First-principles data

Within HSEsol, the Si_C defect (next to 6 Zr) in YZr3C2S2 (#156) (1 in 8) is found to have an electronic density of states near the Fermi level (within about 0.4 eV) of 0.264 states/eV per atom.
The Pt_Ru defect in LaRuSi2 (#11) (1 in 8) was studied in HSE12s, where its electronic density of states near the Fermi level (within about 0.4 eV) equals 0.292 states/eV per atom.
The Y_Ta defect in A15 Ta3Au (1 in 24) was studied in r2SCAN, where its electronic density of states near the Fermi level (within about 0.4 eV) equals 0.995 states/eV per atom.
Within HSE06, the Sn_Zn defect in Y4Ag3Zn (#123) (1 in 4) is found to have an electronic density of states near the Fermi level (within about 0.4 eV) of 0.575 states/eV per atom.
The As_P defect (next to 3 Cu and 6 Mn) in La2Cu9Mn3P7 (#174) (1 in 14) was studied in PBEsol (remark: not the ground state), where its electronic density of states near the Fermi level (within about 0.4 eV) equals 0.432 states/eV per atom, its spin polarization near the Fermi level equals -11.50 %, its total spin magnetic moment of the cell equals 20.49 μ_B and its maximum local spin moment equals 3.113 μ_B.
ScZr4In (#12) was studied in r²SCAN+D3(BJ), where its electronic density of states near the Fermi level (within about 0.4 eV) equals 1.048 states/eV per atom.
Within optB86b-vdW, the Pd_Si^{0} defect in Pd4Ni2Ge2Si (#38) (36-atom cell) is found to have an electronic density of states near the Fermi level (within about 0.4 eV) of 0.456 states/eV per atom.
The V_La^{0} defect in LaMnRuP2 (#119) (25-atom cell) was studied in HSE06, where its electronic density of states near the Fermi level (within about 0.4 eV) equals 0.459 states/eV per atom.
Within PBEsol, a neutral Co vacancy in Sc2CoGa (Fm-3m) (32-atom cell) (remark: not the ground state) is found to have an electronic density of states near the Fermi level (within about 0.4 eV) of 0.641 states/eV per atom, a spin polarization near the Fermi level of 2.82 %, a total spin magnetic moment of the cell of 2.029 μ_B and a maximum local spin moment of 1.334 μ_B.
Within r²SCAN-L, the Ag_Pt^{0} defect in Pt4Ag5 (#139) (27-atom cell) is found to have an electronic density of states near the Fermi level (within about 0.4 eV) of 0.545 states/eV per atom.
The V_Ti^{0} defect (6-fold site) in Ti3AlN2 (#194) (48-atom cell) was studied in PBEsol, where its electronic density of states near the Fermi level (within about 0.4 eV) equals 0.445 states/eV per atom.
Within r²SCAN+rVV10, Y5Ge3O (#193) is found to have an electronic density of states near the Fermi level (within about 0.4 eV) of 0.379 states/eV per atom.
The V_La^{0} defect in Ba3MgLa3Se8 (#166) (30-atom cell) was studied in r²SCAN+SOC, where its electronic density of states near the Fermi level (within about 0.4 eV) equals 0.106 states/eV per atom.
Within PBEsol, the Sb_Bi defect in PtAgBi2 (#164) (1 in 18) is found to have an electronic density of states near the Fermi level (within about 0.4 eV) of 0.388 states/eV per atom.
The Re_W defect in WGe2 (tungsten digermanide) (#139) (1 in 9) was studied in optB88-vdW, where its electronic density of states near the Fermi level (within about 0.4 eV) equals 0.258 states/eV per atom.
Within HSE06, the Au_Rh defect in Rh3Co (#194) (1 in 18) (remark: doubtful: the cells may be in different spin or electronic states, so their differences needn't come from the stated change) is found to have an electronic density of states near the Fermi level (within about 0.4 eV) of 0.621 states/eV per atom, a spin polarization near the Fermi level of -20.42 %, a total spin magnetic moment of the cell of 23.15 μ_B and a maximum local spin moment of 2.504 μ_B.
Within LDA, the Bi_Sb defect in Sc4C2SbP (#187) (1 in 4) is found to have an electronic density of states near the Fermi level (within about 0.4 eV) of 0.259 states/eV per atom.
The Mn_Cr defect in CrFeIr2 (#25) (1 in 8) was studied in PBEsol (remark: doubtful), where its electronic density of states near the Fermi level (within about 0.4 eV) equals 0.887 states/eV per atom, its spin polarization near the Fermi level equals 1.35 %, its total spin magnetic moment of the cell equals 2.464 μ_B and its maximum local spin moment equals 1.714 μ_B.
Within optB88-vdW, the Pd_i^{0} defect in kotulskite (palladium monotelluride) (32-atom cell) is found to have an electronic density of states near the Fermi level (within about 0.4 eV) of 0.534 states/eV per atom.
DyAgCu4 (#216) was studied in r2SCAN (remark: doubtful: the cells may be in different spin or electronic states, so their differences needn't come from the stated change), where its electronic density of states near the Fermi level (within about 0.4 eV) equals 1.042 states/eV per atom, its spin polarization near the Fermi level equals -54.67 % and its maximum local spin moment equals 4.645 μ_B.
The V_Zr^{0} defect in Zr2Fe3Ge (#194) (36-atom cell) was studied in r2SCAN, where its electronic density of states near the Fermi level (within about 0.4 eV) equals 0.560 states/eV per atom, its spin polarization near the Fermi level equals -16.27 %, its total spin magnetic moment of the cell equals 29.69 μ_B and its maximum local spin moment equals 2.413 μ_B.
Within r²SCAN+rVV10, the O_N defect in Ca2CoNiN2 (#136) (1 in 8) is found to have an electronic density of states near the Fermi level (within about 0.4 eV) of 0.374 states/eV per atom, a spin polarization near the Fermi level of 28.31 %, a total spin magnetic moment of the cell of 5.008 μ_B and a maximum local spin moment of 1.522 μ_B.
The Hf_Sc^{0} defect in ScHfCu (#107) (27-atom cell) was studied in r2SCAN, where its electronic density of states near the Fermi level (within about 0.4 eV) equals 1.081 states/eV per atom.
Mg2RhSi (#194) was studied in r2SCAN (remark: doubtful), where its electronic density of states near the Fermi level (within about 0.4 eV) equals 0.202 states/eV per atom.
Within WC, the Ni_Ga^{0} defect in CaNi2Ga (#194) (32-atom cell) is found to have an electronic density of states near the Fermi level (within about 0.4 eV) of 0.690 states/eV per atom.
Within LAK, Co2FeAl (#225) is found to have an electronic density of states near the Fermi level (within about 0.4 eV) of 0.609 states/eV per atom, a spin polarization near the Fermi level of -43.47 % and a maximum local spin moment of 3.012 μ_B. Measurements on CoFe0.5Al0.5 (Pm-3m) find an ordered moment of 2.68 μB (film, 10 nm, for Fe, 300 K, XMCD sum rules).
The V_H^{0} defect in Ca5Sn3H (#69) (36-atom cell) was studied in r²SCAN+SOC, where its electronic density of states near the Fermi level (within about 0.4 eV) equals 0.432 states/eV per atom.
Mo7CrN8 (P3m1) was studied in r²SCAN-L, where its electronic density of states near the Fermi level (within about 0.4 eV) equals 0.419 states/eV per atom.
Within r²SCAN+SOC, Ta4SnC2As (P-6m2) is found to have an electronic density of states near the Fermi level (within about 0.4 eV) of 0.368 states/eV per atom.
Within HSE12s, the Ti_V defect in V2MoMn (#225) (12.5% Ti) is found to have an electronic density of states near the Fermi level (within about 0.4 eV) of 0.667 states/eV per atom.
Within r2SCAN, Fe3Co3Ni2 (#69) is found to have an electronic density of states near the Fermi level (within about 0.4 eV) of 0.727 states/eV per atom, a spin polarization near the Fermi level of -68.51 % and a maximum local spin moment of 3.039 μ_B.
Within HSE06, Pd3Se4 (I41/amd) is found to have an electronic density of states near the Fermi level (within about 0.4 eV) of 0.338 states/eV per atom.